Calculated properties

Crystal & Symmetry & System & Theory & Remark & Result & measured \\
\hline
rock-salt nickel hydride & - & (001) surface, slab thickness = 11.2 Å & PW91 & doubtful: it includes the strain energy of another functional's geometry & E_surf 1.2 J m-2 & - \\
alpha-bismuth & - & (11-20) surface, slab thickness = 4.6 Å & DFT-PBE & - & density of states within about 0.2 eV of the Fermi energy 0.346 states/eV per atom & - \\
InSn & P4/mmm & (110) surface, slab thickness = 9.4 Å & DFT-PBEsol & - & density of states within about 0.2 eV of the Fermi energy 0.597 states/eV per atom & - \\
ordered Ga0.5In0.5As0.25Sb0.75 & Cm & - & r2SCAN+rVV10 & doubtful: it includes the strain energy of another functional's geometry & enthalpy of formation -0.2 eV per atom & - \\
ordered Sc0.5In0.5N & C2/m & (010) surface, slab thickness = 4.9 Å & vdW-DF2 & doubtful: it includes the strain energy of another functional's geometry & E_surf 1.9 J m-2 & - \\
Bi2ZrWO8 & C2 & neutral tungsten-on-bismuth antisite defect (site 2 of 2), 24 atoms/cell & RPBE & - & calculated E_gap (HOMO-LUMO) 0.000 eV & - \\
Na2LiSbO4 & P-6m2 & indium-on-lithium substitution, biaxially strained by -1% in the ordered crystal's own (0001) plane, 1 out of 4 & DFT-HSE06 & - & calculated maximum bandgap in the neighbourhood of the Fermi energy 0.642 eV; calculated E_gap (HOMO-LUMO) 0.395 eV & - \\
theta-alumina & - & (110) surface, slab thickness = 11.4 Å & vdW-DF-cx & - & valence band maximum below the vacuum level 6.6 eV & - \\
Ni2AuSn & Cmcm & - & PET-OMat-S (machine-learned potential) & without LO-TO splitting & ω_max(Γ) 222 cm^-1 & - \\
GeSSe & P3m1 & neutral S-on-Se antisite (site 1 of 2), 24-atom cell, from the pure elements & PET-OMat-S+D3(BJ) (machine-learned potential) & - & energy of formation -0.4 eV & - \\
PbSiC2 & P-4m2 & aluminum-on-lead substitution, 1-in-8 replacement & PET-OMat-S (machine-learned potential) & - & substitution energy E_sub -3.0 eV & - \\
orthorhombic magnesium silicon nitride & - & (010) surface, slab thickness = 6.5 Å & DFT-r2SCAN & - & electron affinity 2.4 eV & - \\
fergusonite YNbO4 & C2/c & (010) surface, 5.5 Å film & DFT-PBEsol & - & calculated minimum direct band gap 4.023 eV & bulk YNbO4 (monoclinic fergusonite, C2/c): band gap 4.56 eV (powder, 300 K, diffuse reflectance) \\
Ir2Pd & I4/mmm & neutral iridium-on-palladium antisite defect, 27-atom supercell, Pd-rich conditions & DFT-PBE & - & energy of formation -0.2 eV & - \\
BiSb3Se2Te4 & - & two-dimensional (2D) nanosheet & r2SCAN+rVV10 & - & electron affinity 4.2 eV & - \\
ordered SnS1.5Se0.5 & Pmc21 & two-dimensional (2D) nanosheet, 1-layer-thick film & HSE06@PBE & doubtful & electron affinity 4.9 eV & - \\
CsCl-type iron rhodium & - & (110) surface, slab thickness = 12.6 Å & DFT-r2SCAN & - & total magnetic moment per atom 2.2 Bohr magnetons per atom & - \\
In2GaPAs2 & P3m1 & lead-on-indium substitution (next to 3 As and 1 P), 1-in-8 replacement & DFT-r2SCAN & doubtful: it includes the strain energy of another functional's geometry & substitution energy E_sub 1.5 eV & - \\
ordered W0.5Mo0.5S1.75Se0.25 & Pm & - & PET-OMAD-S+D3(BJ) (machine-learned potential) & - & lowest optical phonon frequency at Γ (imaginary shown as negative) 82.80 cm^-1 & - \\
NiCu2Al & R-3m & (11-20) surface, slab thickness = 3.9 Å & DFT-r2SCAN & doubtful: it includes the strain energy of another functional's geometry & E_surf 1.7 J m-2 & - \\
CoCuAl2 & Pmc21 & (010) surface, 15.3 Å film & DFT-PBE & - & E_surf 1.6 J m-2 & - \\
PtNi2Al3 & Cmmm & - & PET-OMat-S (machine-learned potential) & - & volume per atom 13 Å³ per atom & - \\
GaB2As3 & P3m1 & cadmium-on-boron substitution (site 1 of 4), 1-in-16 replacement & DFT-r2SCAN & - & length of lattice vector a 3.612 Å; cell parameter along the c axis 18.08 Å; average distance from the dopant site to its 4 nearest neighbors 2.474 Å; ΔV_atom/V_atom 2.814 % & - \\
NiAs-type SnCu & - & (10-10) surface, slab thickness = 14.6 Å & DFT-PBE & - & E_surf 0.7 J m-2 & - \\
ordered Hf0.5Ti0.5O2 & P21 & (001) surface, slab thickness = 5.0 Å & PBEsol+U & doubtful: it includes the strain energy of another functional's geometry & E_surf 2.5 J m-2 & - \\
CrF2 (chromium(II) fluoride) & P21/c & (001) surface, slab thickness = 11.8 Å & DFT-HSE06 & - & electron affinity 3.5 eV & - \\
L12 Au3Li & - & (111) surface, slab thickness = 6.9 Å & DFT (LDA) & doubtful: it includes the strain energy of another functional's geometry & E_surf 1.2 J m-2 & - \\
SnGe2Si9 & P31m & - & MACE-MPA-0 (machine-learned potential) & - & v_L (polycrystal) 6.660 km s⁻¹; polycrystalline shear wave velocity 3.780 km s⁻¹; Debye temperature from elastic constants 446.4 K & - \\
Ti2CrN3 & Immm & - & PET-OMat-S (machine-learned potential) & - & Hill shear modulus 132.1 GPa; Hill-averaged Young's modulus 335.1 GPa; Poisson's ratio from the Hill-averaged bulk and shear moduli 0.268; v_L (polycrystal) 8.605 km s⁻¹; polycrystalline shear wave velocity 4.842 km s⁻¹; Debye temperature from elastic constants 762.1 K & - \\
Mg & Fm-3m & (311) surface, 6.8 Å film & r2SCAN+D4 & - & density of states within about 0.2 eV of the Fermi energy 0.490 states/eV per atom & - \\
Pb3SSe2 & Immm & (010) surface, slab thickness = 9.1 Å & PBE0@PBE & - & calculated bandgap 2.0 eV & - \\
TaWN2 & Imm2 & (100) surface, 7.3 Å film & DFT-PBE & - & average distance from each atom to its closest neighbor 2.135 Å; slab thickness between the outermost nuclei 5.697 Å; minimum atomic pair distance r_min 2.069 Å & - \\